First-principles data

Compound, Space group, Case, Method, Result, expt.
hexagonal B2Re, "P6_3/mmc, #194", "phosphorus substituting for boron, with 6.25% phosphorus", AM05, density of states N(E) averaged over approximately EF ± 0.4 eV 0.163 states/eV per atom, -
Mg2TeS, P-4m2, "neutral F interstitial, 32-atom cell", DFT (PBE), calculated largest gap near EF 1.815 eV; calculated E_gap (HOMO-LUMO) 0.000 eV, -
ordered In0.5Ga0.5Sb, "P3m1, #156", -, DFT (LDA), lattice parameter along the a axis 4.431 Å; unit cell dimension c 21.72 Å, -
HfN2OTi2, "I4mm, #107", -, DFT (PBEsol), lattice parameter along the a axis 3.069 Å; unit cell dimension c 12.99 Å; theoretical density 8.642 g cm⁻³; avg. NN distance rNN 2.094 Å; minimum atomic pair distance r_min 1.995 Å, -
2H-Te2W, "P6_3/mmc, #194", "two-dimensional (2D) nanosheet, 3 ML", rev-vdW-DF2, E_vac − E_VBM 4.81 eV, -
ferroelectric LiO3Ta (11-20) surface, -, 10.3 Å thick film, RPBE, E_vac − E_VBM 6.46 eV, -
bulk Janus 3R-MoSSe, -, "two-dimensional (2D) nanosheet, 3 ML", HSE06@PBE, calculated band gap 0.87 eV, "MoSSe (P3m1): band gap = 1.96 eV (film, 1 layer, 13 K, scanning tunnelling spectroscopy)"
CoNi, R-3m, "neutral Ni-on-Co antisite, 32-atom cell, Co-rich", PET-OMat-S (machine-learned potential), energy of formation -0.04 eV, -